Simulation summary

1. rhombohedral Hf2BN [No. 160]: PBEsol, quasi-harmonic to first order average linear thermal expansion coefficient at room temperature (PBEsol) 5.9 ppm/K, DFT-PBEsol average linear TEC in the range 300–1000 K 7.1 ppm/K, Grüneisen γ (PBEsol, 300 K) 1.51
2. tetragonal AgLiTe [No. 129]: PBEsol, quasi-harmonic to first order average linear thermal expansion coefficient at room temperature (PBEsol) 33.9 ppm/K, Grüneisen γ (PBEsol, 300 K) 1.98, (∂P/∂T)_V at room temperature from PBEsol 3.71 MPa/K
3. tetragonal TlLiI2 [No. 140]: PBEsol, quasi-harmonic to first order average linear thermal expansion coefficient at room temperature (PBEsol) 46.8 ppm/K, Grüneisen γ (PBEsol, 300 K) 2.22
4. hexagonal BeZrSi [No. 194]: PBEsol, quasi-harmonic to first order average linear thermal expansion coefficient at room temperature (PBEsol) 7.1 ppm/K, DFT-PBEsol average linear TEC in the range 300–1000 K 8.4 ppm/K, Grüneisen γ (PBEsol, 300 K) 1.35
5. rhombohedral Ti2CN [No. 166]: PBEsol, quasi-harmonic to first order average linear thermal expansion coefficient at room temperature (PBEsol) 6.4 ppm/K, DFT-PBEsol average linear TEC in the range 300–1000 K 8.1 ppm/K, Grüneisen γ (PBEsol, 300 K) 1.74 [experiment: TiC0.5N0.5 (alloy, Fm-3m): linear thermal expansion coefficient 8.8 10⁻⁶/K (298 to 1273 K, high-temperature powder XRD)]
6. antifluorite Be2C: PBEsol, quasi-harmonic to first order average linear thermal expansion coefficient at room temperature (PBEsol) 7.0 ppm/K, DFT-PBEsol average linear TEC in the range 300–1000 K 11.0 ppm/K, Grüneisen γ (PBEsol, 300 K) 1.31, (∂P/∂T)_V at room temperature from PBEsol 4.15 MPa/K [experiment: linear thermal expansion coefficient 10.4 10⁻⁶/K (ceramic, 298 to 1073 K, hot-pressed or sintered)]
7. orthorhombic Ga5Au6Ca3 [No. 71]: PBEsol, quasi-harmonic to first order average linear thermal expansion coefficient at room temperature (PBEsol) 18.7 ppm/K, Grüneisen γ (PBEsol, 300 K) 2.24, (∂P/∂T)_V at room temperature from PBEsol 4.72 MPa/K
8. Tm4IrHg3 [P4/mmm]: PBEsol, quasi-harmonic to first order average linear thermal expansion coefficient at room temperature (PBEsol) 14.9 ppm/K, DFT-PBEsol average linear TEC in the range 300–1000 K 15.0 ppm/K, Grüneisen γ (PBEsol, 300 K) 2.23, (∂P/∂T)_V at room temperature from PBEsol 4.17 MPa/K
9. tetragonal Sc4CaP4 [No. 139]: PBEsol, quasi-harmonic to first order average linear thermal expansion coefficient at room temperature (PBEsol) 9.0 ppm/K, DFT-PBEsol average linear TEC in the range 300–1000 K 9.9 ppm/K, Grüneisen γ (PBEsol, 300 K) 1.14, (∂P/∂T)_V at room temperature from PBEsol 2.06 MPa/K
10. cubic ReWO6 [No. 225]: PBEsol, quasi-harmonic to first order average linear thermal expansion coefficient at room temperature (PBEsol) 0.8 ppm/K, DFT-PBEsol average linear TEC in the range 300–1000 K 1.9 ppm/K, Grüneisen γ (PBEsol, 300 K) 0.26, (∂P/∂T)_V at room temperature from PBEsol 0.59 MPa/K
11. monoclinic NbNdO4 [No. 15]: PBEsol, quasi-harmonic to first order average linear thermal expansion coefficient at room temperature (PBEsol) 11.2 ppm/K, DFT-PBEsol average linear TEC in the range 300–1000 K 12.3 ppm/K, Grüneisen γ (PBEsol, 300 K) 1.77, (∂P/∂T)_V at room temperature from PBEsol 4.31 MPa/K [experiment: linear thermal expansion coefficient 10.3 10⁻⁶/K (fergusonite, dilatometry)]
12. orthorhombic IrOsPrB2 [No. 43]: PBEsol, quasi-harmonic to first order average linear thermal expansion coefficient at room temperature (PBEsol) 5.2 ppm/K, DFT-PBEsol average linear TEC in the range 300–1000 K 6.0 ppm/K, Grüneisen γ (PBEsol, 300 K) 1.39
13. tetragonal Ga5Ni [No. 140]: PBEsol, quasi-harmonic to first order average linear thermal expansion coefficient at room temperature (PBEsol) 18.7 ppm/K, Grüneisen γ (PBEsol, 300 K) 1.90, (∂P/∂T)_V at room temperature from PBEsol 4.86 MPa/K
14. MnZr6I12 [R-3]: PBEsol, quasi-harmonic to first order average linear thermal expansion coefficient at room temperature (PBEsol) 23.2 ppm/K, Grüneisen γ (PBEsol, 300 K) 1.02, (∂P/∂T)_V at room temperature from PBEsol 1.25 MPa/K
15. orthorhombic Ga3Ni2Li [No. 71]: PBEsol, quasi-harmonic to first order average linear thermal expansion coefficient at room temperature (PBEsol) 20.6 ppm/K, Grüneisen γ (PBEsol, 300 K) 2.36, (∂P/∂T)_V at room temperature from PBEsol 7.35 MPa/K
16. rhombohedral Zn15Ni2Lu2 [No. 166]: PBEsol, quasi-harmonic to first order average linear thermal expansion coefficient at room temperature (PBEsol) 18.6 ppm/K, Grüneisen γ (PBEsol, 300 K) 2.08, (∂P/∂T)_V at room temperature from PBEsol 5.73 MPa/K
17. tetragonal Ga8Pd2Ru6La [No. 139]: PBEsol, quasi-harmonic to first order average linear thermal expansion coefficient at room temperature (PBEsol) 10.6 ppm/K, DFT-PBEsol average linear TEC in the range 300–1000 K 11.1 ppm/K, Grüneisen γ (PBEsol, 300 K) 2.00, (∂P/∂T)_V at room temperature from PBEsol 5.29 MPa/K
18. orthorhombic MoAsP [No. 36]: PBEsol, quasi-harmonic to first order average linear thermal expansion coefficient at room temperature (PBEsol) 6.3 ppm/K, DFT-PBEsol average linear TEC in the range 300–1000 K 7.0 ppm/K, Grüneisen γ (PBEsol, 300 K) 1.38
19. hexagonal GaNbScC [No. 187]: PBEsol, quasi-harmonic to first order average linear thermal expansion coefficient at room temperature (PBEsol) 7.1 ppm/K, DFT-PBEsol average linear TEC in the range 300–1000 K 7.8 ppm/K, Grüneisen γ (PBEsol, 300 K) 1.26
20. hexagonal GaAuLi [No. 194]: PBEsol, quasi-harmonic to first order average linear thermal expansion coefficient at room temperature (PBEsol) 20.8 ppm/K, Grüneisen γ (PBEsol, 300 K) 1.92, (∂P/∂T)_V at room temperature from PBEsol 4.72 MPa/K
21. Hg3Tl7 [P63mc]: PBEsol, quasi-harmonic to first order average linear thermal expansion coefficient at room temperature (PBEsol) 25.2 ppm/K, Grüneisen γ (PBEsol, 300 K) 1.72, (∂P/∂T)_V at room temperature from PBEsol 2.54 MPa/K
22. tetragonal Pd2SrSi2 [No. 139]: PBEsol, quasi-harmonic to first order average linear thermal expansion coefficient at room temperature (PBEsol) 13.3 ppm/K, DFT-PBEsol average linear TEC in the range 300–1000 K 14.0 ppm/K, Grüneisen γ (PBEsol, 300 K) 1.87
23. rock-salt ZrC [No. 225]: PBEsol, quasi-harmonic to first order average linear thermal expansion coefficient at room temperature (PBEsol) 5.6 ppm/K, DFT-PBEsol average linear TEC in the range 300–1000 K 6.7 ppm/K, Grüneisen γ (PBEsol, 300 K) 1.58 [experiment: linear thermal expansion coefficient 6.66 10⁻⁶/K (273 to 1273 K)]
24. hexagonal Al2IrZr3Hf3 [No. 189]: PBEsol, quasi-harmonic to first order average linear thermal expansion coefficient at room temperature (PBEsol) 8.3 ppm/K, DFT-PBEsol average linear TEC in the range 300–1000 K 8.9 ppm/K, Grüneisen γ (PBEsol, 300 K) 1.47, (∂P/∂T)_V at room temperature from PBEsol 2.97 MPa/K
25. AlB2-type TaB2 [No. 191]: PBEsol, quasi-harmonic to first order average linear thermal expansion coefficient at room temperature (PBEsol) 6.4 ppm/K, DFT-PBEsol average linear TEC in the range 300–1000 K 8.0 ppm/K, Grüneisen γ (PBEsol, 300 K) 1.93 [experiment: linear thermal expansion coefficient 8.5 10⁻⁶/K]
26. hexagonal PbAu3Ca3As2 [No. 189]: PBEsol, quasi-harmonic to first order average linear thermal expansion coefficient at room temperature (PBEsol) 18.8 ppm/K, Grüneisen γ (PBEsol, 300 K) 2.14
27. tetragonal GaMo5Ge2 [No. 140]: PBEsol, quasi-harmonic to first order average linear thermal expansion coefficient at room temperature (PBEsol) 7.5 ppm/K, DFT-PBEsol average linear TEC in the range 300–1000 K 8.0 ppm/K, Grüneisen γ (PBEsol, 300 K) 1.93, (∂P/∂T)_V at room temperature from PBEsol 5.11 MPa/K
28. hexagonal Zr2HfS [No. 187]: PBEsol, quasi-harmonic to first order average linear thermal expansion coefficient at room temperature (PBEsol) 8.4 ppm/K, DFT-PBEsol average linear TEC in the range 300–1000 K 8.9 ppm/K, Grüneisen γ (PBEsol, 300 K) 1.54
29. PaBO4 [I41/amd]: PBEsol, quasi-harmonic to first order average linear thermal expansion coefficient at room temperature (PBEsol) 4.8 ppm/K, DFT-PBEsol average linear TEC in the range 300–1000 K 6.1 ppm/K, Grüneisen γ (PBEsol, 300 K) 1.15
30. tetragonal Ga3Ca5 [No. 140]: PBEsol, quasi-harmonic to first order average linear thermal expansion coefficient at room temperature (PBEsol) 18.7 ppm/K, Grüneisen γ (PBEsol, 300 K) 1.24, (∂P/∂T)_V at room temperature from PBEsol 1.80 MPa/K
31. ScNi2Ga [Fm-3m]: PBEsol, quasi-harmonic to first order average linear thermal expansion coefficient at room temperature (PBEsol) 14.3 ppm/K, DFT-PBEsol average linear TEC in the range 300–1000 K 15.0 ppm/K, Grüneisen γ (PBEsol, 300 K) 2.09
32. tetragonal ordered Cs0.5Li0.5Cl [No. 129]: PBEsol, quasi-harmonic to first order average linear thermal expansion coefficient at room temperature (PBEsol) 47.8 ppm/K, Grüneisen γ (PBEsol, 300 K) 1.86, (∂P/∂T)_V at room temperature from PBEsol 2.63 MPa/K